{"formula": "NaNi₂In₃O₇", "sg": "R-3m", "xc": "r2SCAN+U", "E_form [eV/atom]": -0.9}
{"formula": "W₂S₅", "sg": "Amm2", "xc": "r2SCAN+rVV10", "E_form [eV/atom]": -0.6}
{"formula": "Mn₂ZnAl", "sg": "I4/mmm", "xc": "r²SCAN", "E_form [eV/atom]": -0.2}
{"formula": "WZn₃As₄", "sg": "P-1", "xc": "r2SCAN+rVV10", "E_form [eV/atom]": -0.1}
{"formula": "LaZrO₂", "sg": "P-4m2", "xc": "r²SCAN", "E_form [eV/atom]": -2.9}
{"formula": "LaMnRhO₄", "sg": "Pnma", "xc": "r2SCAN+U", "E_form [eV/atom]": -2.2}
{"formula": "NiSnSb₂S₆", "sg": "P2₁", "xc": "r2SCAN+rVV10", "E_form [eV/atom]": -0.4}
{"formula": "CaNbO₃", "sg": "R3c", "xc": "r²SCAN", "E_form [eV/atom]": -3.0}
{"formula": "ScHg₂Sn", "sg": "I4/mmm", "xc": "r2SCAN+rVV10", "E_form [eV/atom]": -0.3}
{"formula": "Zr₃Fe₂CoO", "sg": "Fd-3m", "xc": "r²SCAN", "E_form [eV/atom]": -0.9}
{"formula": "In₂SiSe₅", "sg": "Pc", "xc": "r2SCAN+rVV10", "E_form [eV/atom]": -0.6}
{"formula": "La₂TiS₅", "sg": "Pnma", "case": "no spin", "xc": "r2SCAN+rVV10", "E_form [eV/atom]": -2.2}
{"formula": "BaMoO₃", "sg": "P4/mmm", "xc": "r2SCAN+U", "E_form [eV/atom]": -2.6, "observed": "BaMoO3 (Pm-3m): formation enthalpy -2.543 eV per atom (give or take 0.031, at 298 K, by bomb calorimetry and emf)"}
{"formula": "Ca₂Pd(PO₄)₂", "sg": "C2/m", "xc": "r²SCAN", "E_form [eV/atom]": -2.6}
{"formula": "InMo₃N₅", "sg": "P-62m", "xc": "r²SCAN", "E_form [eV/atom]": -0.4}
{"formula": "Ba2MoN2", "sg": "P63/m", "xc": "r²SCAN", "E_form [eV/atom]": -0.7}
{"formula": "ordered CuTe₀.₅S₁.₅", "sg": "P-1", "case": "no spin", "xc": "r2SCAN+rVV10", "E_form [eV/atom]": -0.1}
{"formula": "Sc₂MgGeP₄", "sg": "Pm", "xc": "r2SCAN+rVV10", "E_form [eV/atom]": -1.0}
{"formula": "Ba₂CrRuO₆", "sg": "P6₃mc", "xc": "r²SCAN", "E_form [eV/atom]": -2.3}
{"formula": "SrNiF₆", "sg": "R-3", "xc": "HSE06", "E_form [eV/atom]": -2.6}
{"formula": "Zn3BN3", "sg": "P21/c", "xc": "r²SCAN", "E_form [eV/atom]": -0.2}
{"formula": "ScAs₃Se₆", "sg": "C2/c", "xc": "r²SCAN", "E_form [eV/atom]": -0.6}
{"formula": "LaMgTiN₃", "sg": "Fddd", "xc": "r²SCAN", "E_form [eV/atom]": -1.5}
{"formula": "MgBe8P6", "sg": "P21/m", "xc": "r²SCAN", "E_form [eV/atom]": -0.4}
{"formula": "AuAlWO₆", "sg": "P222", "xc": "r²SCAN", "E_form [eV/atom]": -1.9}
{"formula": "LiCaP", "sg": "P63/mmc", "xc": "r²SCAN", "E_form [eV/atom]": -1.2}
{"formula": "B₃N₃I₂", "sg": "C2", "xc": "r2SCAN+rVV10", "E_form [eV/atom]": -1.0}
{"formula": "ScGaTe₂Se", "sg": "P-3", "xc": "r2SCAN+rVV10", "E_form [eV/atom]": -1.0}
{"formula": "TmWO3(PO4)", "sg": "Pm", "xc": "r2SCAN+rVV10", "E_form [eV/atom]": -2.8}
{"formula": "CrFe3Ru4", "sg": "P4/mmm", "xc": "r²SCAN", "E_form [eV/atom]": 0.1}
{"formula": "Os2VGe", "sg": "Fm-3m", "xc": "r²SCAN", "E_form [eV/atom]": -0.1}
{"formula": "MgTiO2", "sg": "C2", "xc": "r2SCAN+U", "E_form [eV/atom]": -2.7}